First-principles data

Q: What does TPSS give for SrNbNO$_2$ (space group I4cm, tetragonal) (remark: doubtful: the pseudopotential, basis or grid may have caused an error)?
A: The volume is 13.7 Å3/atom.

Task: estimate the r2SCAN result for the (10-10) surface of AuCoS2 (space group R-3m) (3.8 Å film).
Answer: max. atomic spin moment m$_s$ 1.222 Bohr magnetons

Task: estimate the PBEsol result for a (110)-oriented film of NbMnCoGa (roughly 10 Å in thickness, outermost Co sites occupied by Fe).
Answer: work function Φ 4.59 eV

Q: What does HSE06 give for the (11-20) surface of Ti$_4$SiC$_2$S (space group P-6m2, hexagonal) (4.6 Å thick)?
A: The work function Φ is 3.60 eV.

Q: What does HSE06 give for a neutral vacant Zr site (site 1 of 2) in Zr$_4$InC$_2$Se (space group P-6m2, hexagonal) (32-site supercell, all Δμ = 0 relative to the elemental phases) (remark: doubtful: it includes the strain energy of another functional's geometry)?
A: The E$_f$ is 4.95 eV.

Task: estimate the vdW-DF result for the (0001) surface of Ti$_2$Pd$_2$Sn (space group R-3m, rhombohedral) (4.7 Å thick) (remark: doubtful: it includes the strain energy of another functional's geometry).
Answer: surface energy γ 1.56 J m⁻²

Q: What does PBEsol give for Pb substituting for Al (site 2 of 3) in In3Al3P5Sb (space group P3m1) (1 in 12)?
A: The ΔE$_{sub}$ is 1.53 eV.

Task: estimate the r2SCAN result for a neutral vacant Te site (next to 3 Mo) in SnMoTe$_4$ (space group P-6m2, hexagonal) (24-site supercell, all Δμ = 0 relative to the elemental phases) (remark: doubtful: it includes the strain energy of another functional's geometry).
Answer: E$_f$ 3.17 eV

Task: estimate the r2SCAN result for the (001) surface of TiWO3 (space group C2/m) (13.3 Å film).
Answer: mean nearest-neighbour distance 1.987 Å, distance between the top and bottom atomic planes of the slab 11.13 Å and minimum atomic pair distance r$_{min}$ 1.884 Å

Task: estimate the HSE06 result for CdZn$_4$S$_4$Se (space group I-4m2, tetragonal).
Answer: calculated maximum gap around the Fermi energy 2.700 eV and calculated energy gap between occupied and unoccupied states 2.700 eV

Task: estimate the TASK result for TlCrVI$_6$ (space group P312, trigonal).
Answer: total magnetic moment per atom 0.67 Bohr magnetons per atom

Task: estimate the PBEsol result for Br substituting for Te (next to 3 Au, 1 Sb and 2 Sn) in AuSnSbTe3 (space group P21/m) (1 in 12).
Answer: calculated maximum gap around the Fermi energy 0.262 eV and calculated energy gap between occupied and unoccupied states 0.000 eV

Task: estimate the HSE06 result for Ag substituting for Hg in MgHgZn2Se4 (space group Cm) (1 in 4).
Answer: calculated maximum gap around the Fermi energy 1.512 eV and calculated energy gap between occupied and unoccupied states 0.000 eV

Task: estimate the N12 result for a freestanding sheet of W$_2$ReMoS$_6$Se$_2$.
Answer: ΔE$_f$ -0.68 eV/atom

Q: What does HSE06 give for the (110) surface of VW$_3$Cr$_4$ (space group P4/mmm, tetragonal) (6.3 Å thick)?
A: The calculated band gap is 0.00 eV.

Q: What does HISS+SOC give for the (11-20) surface of SrMgPdAg (space group R3m, rhombohedral) (11.5 Å thick) (remark: doubtful: it includes the strain energy of another functional's geometry)?
A: The surface energy γ is 0.77 J m⁻².

Q: What does r²SCAN+rVV10 give for the (110) surface of ScRhCoIn (space group F-43m) (8.8 Å film)?
A: The surface energy γ is 1.98 J m⁻².

As measured, AgInTe2 (I-42d) has a volume of 33.02 Å³/atom (diffraction).
Task: estimate the PBEsol result for silver indium telluride (space group Pna2$_1$, orthorhombic).
Answer: volume 33.0 Å3/atom

Q: What does LDA give for a Zn dopant on a Cu site (8-fold site) in CuFeSb (space group R3m, rhombohedral) (1/8 substitution)?
A: The density of states within about 0.4 eV of the Fermi energy is 0.681 states/eV per atom, the degree of spin polarisation around E$_F$ is -15.83 %, the net spin magnetization integrated over the cell is 16.06 Bohr magnetons and the max. atomic spin moment m$_s$ is 2.426 Bohr magnetons.

Task: estimate the PBEsol+D3(BJ) result for the (001) surface of MgLa$_2$ (space group Cmcm, orthorhombic) (14.3 Å thick) (remark: doubtful: the cells may differ in a second way, such as a distortion that only some of them made, so their differences needn't come from the stated change).
Answer: density of states within about 0.2 eV of the Fermi energy 1.316 states/eV per atom

Task: estimate the PBEsol+DMFT result for CaRu$_2$BGe$_2$ (space group P4/mmm, tetragonal).
Answer: largest paramagnetic-state d-shell local moment at long times 0.075 Bohr magnetons and max. instantaneous d moment 1.433 Bohr magnetons

Q: What does rMS-RPBEl give for a Hg dopant on an In site (site 1 of 4) in In$_4$Al$_3$PAs$_6$ (space group R3m, rhombohedral) (1/12 substitution) (remark: doubtful: it includes the strain energy of another functional's geometry)?
A: The ΔE$_{sub}$ is 1.15 eV.

Q: What does vdW-DF2 give for a Sn dopant on a Fe site in ferric arsenate (space group Pmn2$_1$, orthorhombic) (1/4 substitution) (remark: not the ground state)?
A: The net spin magnetization integrated over the cell is 14 Bohr magnetons and the max. atomic spin moment m$_s$ is 3.869 Bohr magnetons.

Task: estimate the PET-OMAD-S (machine-learned potential) result for a neutral Al-on-Ga antisite defect (site 3 of 3) in InGa$_3$Al$_3$Sb$_7$ (space group Imm2, orthorhombic) (28-site supercell, all Δμ = 0 relative to the elemental phases).
Answer: E$_f$ 0.00 eV